Formula  Symmetry  System  experiment  Method  Result
CrTaO4 (100) surface  I41md  -  -  r2SCAN+rVV10  ionization energy 6.49 eV
Zr6Ti12O  R-3m  (01-12) surface  -  DFT-r2SCAN  work function 3.38 eV
Sc3PbO  Pm-3m  -  -  r2SCAN+rVV10  shear modulus 32 GPa; Young's modulus 87 GPa
δ-WC  -  -  volume 10.32 Å³/atom (diffraction)  DFT-r2SCAN  volume 10.4 Å³/atom
olivine-type CaMnGeO4  -  -  -  r2SCAN+U  volume 13.5 Å³/atom
ScInS3  Cmc21  -  -  DFT-r2SCAN  volume 24.1 Å³/atom
SrAs2O6  P-31m  -  -  r2SCAN+rVV10  volume 12.3 Å³/atom
Ti4Al5 (301) surface  I4/mmm  -  -  DFT-r2SCAN  surface energy 1.73 J/m2
KMnBr3  Pnma  -  -  r2SCAN+U+rVV10  volume 28.0 Å³/atom
Ca2SnSe4  Cmmm  -  -  r2SCAN+rVV10  energy of formation -1.47 eV/atom
Y2Pt3Ga5  Cmc21  -  -  DFT-r2SCAN  volume 17.9 Å³/atom
BaMg2S3 (001) surface  Immm  -  -  DFT-r2SCAN  surface energy 0.58 J/m2
Tl7Pb5  Pmm2  -  -  DFT-r2SCAN  net moment 0.00 μB/atom
Ag3Sb  Pmmn  -  -  G0W0 from r2SCAN  lifetime of electrons at 2 eV by G0W0 14.0 fs; inelastic mean free path of electrons at 2 eV by G0W0 11.7 nm; inelastic mean free path of electrons at 5 eV by G0W0 2.8 nm; lifetime of holes at 2 eV by G0W0 11.0 fs; inelastic mean free path of holes at 2 eV by G0W0 8.3 nm
Ti4SiN3  P63/mmc  -  -  DFT-r2SCAN  plasma energy in r2SCAN 4.33 eV; resistivity at 300 K of a square wire 8 nm wide in r2SCAN 47.8 μΩ cm; phonon-limited resistivity at 77 K by Ziman's formula 2.96 μΩ cm; Drude lifetime of the electrons at 300 K in r2SCAN 7.1 fs; rise of the phonon-limited resistivity with temperature at 300 K in r2SCAN 0.439 % per K; ratio of the highest to the lowest resistivity by direction in r2SCAN 1.10
In2V2O7  C2/m  -  -  Boltzmann equation in r2SCAN+U  share of the lattice thermal conductivity that is tunnelling between modes at 300 K by the Boltzmann equation in r2SCAN+U 11.50 %; mean width of the phonons, as a share of their frequency, at 300 K by the Boltzmann equation in r2SCAN+U 3.71 %